Calculated properties

orthorhombic BaVS₃ (barium vanadium sulfide) (Cmmm)
functional: DFT-PBE
net magnetization: 0.00 Bohr magnetons per atom

tetragonal LuOI (lutetium oxyiodide) (P4/nmm)
functional: r2SCAN+D3
atomic volume: 22.6 Å^3/atom
lab value: volume = 22.80 Å³/atom (293 K, diffraction)

orthorhombic SnAg₂BaS₄ (I222)
functional: DD-r2SCANH with spin-orbit coupling
smallest vertical gap relative to the band gap Eg, both from DD-r2SCANH: 0.61 eV

vacancy-ordered double perovskite cesium hexaiodoplatinate
functional: r2SCAN with spin-orbit coupling
spin splitting at the top of the valence band with the r2SCAN meta-GGA: 0.000 meV
Rashba parameter at the VBM (r2SCAN): 0.00 eV Å
CBM spin splitting (r2SCAN): 0.000 meV
αR (CBM, r2SCAN): 0.00 eV Å
valley splitting Δv of the valence band edge at the r²SCAN level: 0.000 meV

tetragonal Ni₂ZrP₂ (I4/mmm)
functional: DFT-r2SCAN
atomic volume: 12.9 Å^3/atom

orthorhombic Ba₂VO₆P (Cmcm)
functional: r2SCAN+U
net magnetization: 0.00 Bohr magnetons per atom

shcherbinaite (vanadium(V) oxide)
functional: DFT-PBEsol
net magnetization: 0.00 Bohr magnetons per atom

monoclinic Cr₂KO₄ (P2/m)
functional: DFT-r2SCAN
atomic volume: 13.1 Å^3/atom

orthorhombic Cu₃AsS₄ (Pmn2₁)
functional: DFT-r2SCAN
bulk modulus B: 82 GPa

YNiGa (P-62m)
functional: DFT-r2SCAN
elastic shear modulus: 35 GPa
E-modulus: 94 GPa

triclinic CuMnC₂O₆ (P1̄)
functional: r2SCAN+U
net magnetization: 0.40 Bohr magnetons per atom

orthorhombic Hf₂CsSe₆ (Immm)
functional: DFT-HSE06
ρ: 6.70 g/cc

rhombohedral Os₄GeSi₃ (R3)
functional: DFT-HSE06
calculated band gap: 1.07 eV

hexagonal NiTiSi (P6̄2m), compare: structure
functional: DFT-PBE
volume per atom (PBE): 13.22 Å^3/atom
GGA-PBE formation energy E_form: -0.812 eV atom⁻¹
largest local magnetic moment in PBE: 0.00 μ_B
lab value: NiTiSi (Pnma): volume = 13.19 Å³/atom (diffraction)

hexagonal TaI₃Br₂ (P6̄2c)
functional: optB86b-vdW
calculated band gap: 1.77 eV

triclinic V₁₆Cr₃O₁₈F₂ (P1̄)
functional: r2SCAN+U
ρ: 5.29 g/cc
energy above the lowest-energy combination of other phases: 67 meV per atom